trigonal CdMg₂SeTe₂ (P3m1) was studied in PBEsol, where its θ_D from elastic constants equals 186.3 K.
hexagonal WVS₄ (P6̄m2) was studied in PBE+D3(BJ), where its a-axis length equals 3.147 Å, its length of lattice vector c equals 11.85 Å, its ρ_calc equals 5.931 g/cm^3, its mean nearest-neighbor separation equals 2.373 Å, its shortest V–neighbor distance in the first coordination shell equals 2.342 Å and its maximum distance from V to its first-shell neighbors equals 2.342 Å.
Within SevenNet-l3i5 (machine-learned potential), orthorhombic Ba₂Rh₂N₃F₃ (Fmm2) is found to have a lowest q = 0 optical phonon frequency ν_opt (minus sign if imaginary) of -150.0 cm^-1.
Within SevenNet-l3i5 (machine-learned potential), LaBiFe2O6 (R32) (at 5 GPa) is found to have a cell volume per atom of 12 Å³/atom.
trigonal InY₃Al₂N₆ (P3m1) was studied in SevenNet-0 (machine-learned potential), where its cell volume per atom equals 16 Å³/atom.
Within PBEsol, stishovite (SiO₂) (P4₂/mnm) (+2.25% shear strain between [110] and [001]) (remark: doubtful: differences from other cells or methods may come from unequal k-meshes, smearings or other settings; without LO-TO splitting) is found to have a maximum zone-center phonon frequency (no LO-TO splitting) of 926 cm^-1. Measurements on unstrained SiO2 (rutile (stishovite), P42/mnm) find a highest zone-centre phonon of 967 cm⁻¹ (Raman scattering).
Within PET-OMat-S (machine-learned potential), trigonal AlGaNAs (P3m1) is found to have a cell volume per atom of 17 Å³/atom.
Within r2SCAN+D3(BJ), 2H-SnS₂ (+3% biaxial strain in the (0001) plane, other dimensions held) is found to have a computed VBM–CBM gap of 1.5 eV. Measurements on unstrained SnS2 (P-3m1) find a band gap of 2.29 eV (300 K, piezoreflectance).
Sc3In2N5 (R-3m) (-1.5% biaxial strain in the (0001) plane) was studied in PBE+rVV10L, where its computed minimum direct band gap equals 1.717 eV.
monoclinic Ta₃VO₁₀ (Pm) (at 20 GPa) was studied in optB88-vdW+U, where its harmonic average of the effective mass of holes over crystal directions equals 2.143 m_0.
Within PBEsol, tetragonal LaBiAl₂O₆ (P4/nbm) is found to have a cell volume per atom of 11 Å³/atom.
rock-salt InN (Fm3̄m) was studied in PBEsol, where its arithmetic mean of the Voigt and Reuss shear moduli equals 106.8 GPa, its aggregate Young's modulus Y (VRH) equals 265.8 GPa, its c11 equals 288.6 GPa, its c12 equals 115.4 GPa, its c44 equals 122.9 GPa and its isotropic Poisson ratio (VRH) equals 0.244.
KMoS2 (P-1) (+2% uniaxial strain along [100]) was studied in PBE, where its cell volume per atom equals 20 Å³/atom.
orthorhombic Ba₂TiSnO₆ (Pmm2) (at 9 GPa) was studied in revPBE, where its conduction-band effective mass equals 0.35 m_0.
Within PBEsol, ReO3-type WO₃ (-3% uniaxial strain along [110], other dimensions held) (remark: without LO-TO splitting) is found to have a maximum zone-center phonon frequency (no LO-TO splitting) of 645 cm^-1.
B2 HfPt was studied in LDA, where its cell volume per atom equals 17 Å³/atom. In experiments on it, the volume is 16.85 Å³/atom (diffraction).
Within HSE06@PBE, tetragonal CsPb₂Br₅ is found to have a computed minimum direct band gap of 4.199 eV.
Within PBE, orthorhombic ordered Mo₀.₅W₀.₅O₃ (Amm2) (+1.6% biaxial strain in the (001) plane) (remark: doubtful) is found to have a harmonic average of the effective mass of holes over crystal directions of 1.689 m_0.
Within PBE, Ge3Si3N8 (R-3m) is found to have a computed minimum direct band gap of 2.821 eV.
Within SevenNet-0 (machine-learned potential), hexagonal La2O3 (P-3m1) is found to have a cell volume per atom of 17 Å³/atom. In experiments on La2O3 (Ia-3), the volume is 18.62 Å³/atom (diffraction).
Within LDA, monoclinic ordered Al₀.₅Ga₁.₅O₃ (Cm) (+1.5% biaxial strain in the (001) plane, other dimensions held) is found to have a computed minimum direct band gap of 2.457 eV. Experimentally, Al0.5Ga1.5O3 (alloy, monoclinic beta, C2/m) has a band gap of 5.15 eV (film, XPS energy loss onset).
orthorhombic ordered Sn₀.₁₂₅Ge₀.₈₇₅ (Pmm2) (-0.8% biaxial strain in the (001) plane) was studied in PBE, where its maximum distance from Sn to its first-shell neighbors equals 2.779 Å and its strain along the (001) plane normal equals 0.378 %.
cinnabar-type HgSe (P3₂21) was studied in PBE+D3(BJ), where its computed VBM–CBM gap equals 0.6 eV. As measured, HgSe (F-43m) has a band gap of 0.0 eV (zero-gap material).
Within LDA, TiNbVN3 (Imm2) (+4.5% biaxial strain in the (100) plane) is found to have a computed VBM–CBM gap of 0.0 eV.
Within GW (G₀W₀@PBE), trigonal BeCdNCl (P3m1) is found to have a computed minimum direct band gap of 1.230 eV.
Within MACE-MPA-0 (machine-learned potential), CaSrHf2O6 (P4/mmm) is found to have a c44 of 66.04 GPa, an isotropic Poisson ratio (VRH) of 0.274, a longitudinal wave speed c_L in a polycrystal of 6.444 km/s, a transverse sound velocity v_t of the polycrystalline aggregate of 3.596 km/s and a θ_D from elastic constants of 494.6 K.
Within PBE, Hf2TiN3 (C2/m) (Immm order) is found to have an a-axis length of 5.459 Å, a lattice parameter b of 9.454 Å, a length of lattice vector c of 3.158 Å, a ρ_calc of 11.16 g/cm^3 and a mean nearest-neighbor separation of 2.219 Å.
Within GFN1-xTB (tight binding), trigonal In₂GaN₃ (P3̄m1) (+0.75% biaxial strain in the (10-10) plane) is found to have a cell volume per atom of 13 Å³/atom.
tetragonal LuPd₂ (I4/mmm) was studied in PET-OMat-S (machine-learned potential), where its cell volume per atom equals 18 Å³/atom.
Within LAK, ZrPtS4 (P2/m) (-4.5% biaxial strain in the (100) plane) is found to have a conduction-band effective mass of 0.60 m_0.
Pb3Zr2TiO9 (Amm2) was studied in WC (remark: doubtful: it includes the strain energy of another functional's geometry), where its formation energy equals -2.5 eV atom⁻¹.
Within LAK, orthorhombic Hf₂ZrSiO₈ (C222) is found to have a conduction-band effective mass of 0.86 m_0.